Formula & Symmetry & Case & expt. & Functional & Remark & Result \\
\hline
ZnHfF$_6$ & Fm$\bar{3}$m & - & - & DFT-LDA & - & conduction-band effective mass 0.55 m_0 \\
MnI$_2$ & C2/m & +1.6% uniaxial deformation along [010] & - & DFT-LDA & - & magnetization M 0.00 μ_B/atom \\
GeSi7 & P-43m & +2% uniaxial strain along [111] & - & Tersoff (force field) & - & V/N 20.6 Å³ per atom \\
AlN & - & - & - & PBE+D2 & - & conduction-band effective mass 0.30 m_0 \\
LiNbNCl & P$\bar{6}$m2 & - & - & MACE-MPA-0 (machine-learned potential) & - & wavenumber of the lowest-lying optical phonon at the Brillouin zone centre (negative if imaginary) -33.99 cm⁻¹ \\
BP & Fmm2 & - & BP (F-43m): volume 11.68 Å³/atom (diffraction) & GFN1-xTB (tight binding) & - & V/N 16.0 Å³ per atom \\
Pt$_{2}$FeCrP$_{2}$ & P$\bar{6}$2m, #189 & - & - & DFT (PBEsol) & - & D(E) averaged from about 0.4 eV below to about 0.4 eV above E$_F$ 0.627 states/eV per atom; spin polarisation in the vicinity of the Fermi level -32.08 %; maximum atom-resolved spin moment 2.519 μ_B \\
YTaCu$_2$Si$_4$ & P4mm & - & - & MACE-MPA-0 (machine-learned potential) & - & arithmetic mean of the Voigt and Reuss shear moduli 68.88 GPa; modulus of elasticity (Hill average) 175.2 GPa; C$_{11}$ 184.2 GPa; C$_{12}$ 92.39 GPa; C$_{13}$ 99.26 GPa; C$_{33}$ 203.8 GPa \\
Ag2In & Cm & -2.4% biaxial strain in the (001) plane & - & r2SCAN meta-GGA & - & V/N 18.7 Å³ per atom \\
ZnSiP2 & Pmn21 & - & - & PET-MAD-S 1.6 (machine-learned potential) & - & V/N 19.0 Å³ per atom \\
B$_6$P & R$\bar{3}$m & -0.5% uniaxial deformation along [0001] & - & PET-OMAD-S+D3(BJ) (machine-learned potential) & - & V/N 8.5 Å³ per atom \\
HfTiSi2 & Pmc21 & - & - & DFT-LDA & - & D(E) averaged from about 0.2 eV below to about 0.2 eV above E$_F$ 0.286 states/eV per atom \\
Pt$_2$Si & Pnma & - & Pt2Si (I4/mmm): formation enthalpy -213 kJ/mol (298 K) & r2SCAN meta-GGA & doubtful: it includes the strain energy of another functional's geometry & ΔE$_f$ -0.64 eV per atom \\
Hf3ZrN4 & Cmmm & on the lattice of Hf3TiN4 & - & r2SCAN+D3(BJ)-ATM & - & calculated electronic band gap 0.00 eV \\
AgYO$_2$ & R$\bar{3}$m & - & - & HSE06@PBE & - & calculated electronic band gap 2.61 eV \\
ordered ScIn$_{0.5}$Ga$_{0.5}$O$_3$ & R3 & - & - & DFT (PBE) & doubtful: it includes the strain energy of another functional's geometry & ΔE$_f$ -2.58 eV per atom \\
Mg$_2$TiSiO$_6$ & R3 & +1% uniaxial deformation along [0001] & - & MACE-MPA-0 (machine-learned potential) & - & strain energy E$_s$ 0.753 meV per atom; tension-positive uniaxial stress 2.448 GPa \\
ordered In$_{0.6}$Ga$_{0.4}$Sb & Cm & +2.4% uniaxial deformation along [100] & - & DFT (PBEsol) & - & calculated electronic band gap 0.00 eV \\
Hf$_4$PtS$_2$Se$_8$ & P3m1 & - & - & r2SCAN+D3(BJ) & - & V/N 23.9 Å³ per atom \\
Ca$_3$BPO$_3$ & P6$_3$/mmc & - & - & SevenNet-0 (machine-learned potential) & without LO-TO splitting & maximum zone-center phonon frequency (no LO-TO splitting) 1227 cm⁻¹ \\
LiCaCuAl & F$\bar{4}$3m & - & - & SevenNet-l3i5 (machine-learned potential) & - & polycrystalline longitudinal sound velocity 4.756 km/s; speed of sound (shear waves, polycrystal) 2.320 km/s; Debye characteristic temperature from elastic data 295.5 K \\
MnB$_2$ & P6/mmm & (11$\bar{2}$0) biaxial strain, ε = -1.2% & unstrained MnB2 (AlB2 type, P6/mmm): saturation moment per atom 0.0833 μB (bulk magnetic measurements) & r2SCAN meta-GGA & not the ground state & magnetization M 0.93 μ_B/atom \\
SnTiS$_2$Se$_2$ & P3m1 & - & - & PBE+D3(BJ) & - & V/N 21.2 Å³ per atom \\
K$_4$Ag$_2$AsBi & Amm2 & (001) biaxial strain, ε = +3% & - & PET-MAD-S 1.6+D3(BJ) (machine-learned potential) & - & strain energy E$_s$ 5.132 meV per atom; average in-plane stress (tensile positive) 0.770 GPa \\